DFT results

We ran DFT (PBEsol) on AlIn2LiP4Sr [P-42m] and found that its density is 3.585 g cm⁻³, its average nearest-neighbor distance is 2.509 Å, its a-axis lattice constant is 6.164 Å, its unit cell dimension c is 5.791 Å, its In–neighbour distance averaged over the 4 closest atoms is 2.626 Å and its Al–neighbour distance averaged over the 4 closest atoms is 2.420 Å.

We ran PET-OMat-S (machine-learned potential) on the Ag2Au (10-11) surface [P-3m1] (d_slab = 4.8 Å) and found that its surface formation energy is 0.7 J m-2.

When MnO4Se [Cmcm] is calculated with CHGNet 0.3.0 (machine-learned potential), the mean atomic volume is 14 Å³/atom. In the lab, MnO4Se (Pnma) shows a volume of 13.39 Å³/atom (diffraction).

We ran DFT (PBEsol) on the Cu2O3Sr (100) surface [Cmmm] (d_slab = 3.9 Å) and found that its E_vac − E_CBM is 4.5 eV.

We ran DFT (PBEsol) on neutral antisite Al on the Si sublattice (Al_Si) in Al2CuN4Si [P-6m2] (32-site supercell, all Δμ = 0 relative to the elemental phases) and found that its defect formation enthalpy ΔH_f is -0.1 eV.

We ran DFT (PBE) on a substitutional Hf dopant (Hf_Fe) in α-Fe (6.25% Hf-doped) and found that its density of states N(E) averaged over approximately E_F ± 0.4 eV is 0.889 states/eV per atom, its spin polarisation in the vicinity of the Fermi level is 13.75 %, its net spin magnetization integrated over the cell is 32.02 μB and its maximum atom-resolved spin moment is 2.358 μB.

We ran DFT (PBEsol) on the CCaO2Sc2 (100) surface [I4/mmm] (d_slab = 3.9 Å) and found that its E_vac − E_VBM is 2.4 eV.

When a neutral Zr monovacancy (V_Zr) in GeO8SiZr2 [P-4m2] (24-site supercell, all Δμ = 0 relative to the elemental phases) is calculated with DFT (PBEsol), the defect formation enthalpy ΔH_f is 17.8 eV.